AgAuLiPO4 in I-4 by r²SCAN+D4 => atomic volume 12.1 A^3/atom
Pt2Cu in Pnma by PET-OMAD-S (machine-learned potential) => atomic volume 14.0 A^3/atom
In2Al2PAs3 in Cmm2, no. 35 by HSE12 => atomic volume 24.6 A^3/atom
Sc2CoSiGe in C2/m by SevenNet-0 (machine-learned potential) => atomic volume 16.6 A^3/atom
TiS3 in Cmcm, no. 63 by rVV10 => atomic volume 19.3 A^3/atom [experimental value: TiS3 (P21/m): volume = 18.12 Å³/atom (293 K, diffraction)]
TiTe3 in P21/m, no. 11 by rev-vdW-DF2 => atomic volume 26.9 A^3/atom
NbWSe4 in Pm by r²SCAN+D3(BJ) => atomic volume 21.1 A^3/atom
VMnNiGa in F-43m, no. 216 by PBEsol => atomic volume 11.7 A^3/atom
Zr8Al3In in Imm2, no. 44 by PBEsol => atomic volume 20.4 A^3/atom
BaSrNiF6 in P3m1, no. 156 by WC => atomic volume 13.3 A^3/atom
In3GaV4O16 in C2, no. 5 by r2SCAN => atomic volume 10.7 A^3/atom
Fe4PdNi7 in Cmmm, no. 65 by PET-OMat-S (machine-learned potential) => atomic volume 11.5 A^3/atom
Pt5PdCo4Ni2 in Imm2, no. 44 by EAM (force field) => atomic volume 12.8 A^3/atom
Mg4NiCu2 in R-3m, no. 166 by r2SCAN => atomic volume 16.6 A^3/atom
Sc2GeSe in P4/mmm, no. 123 by optB88-vdW => atomic volume 20.7 A^3/atom
Ga2NP in Pmc21, no. 26 by PBEsol => atomic volume 15.3 A^3/atom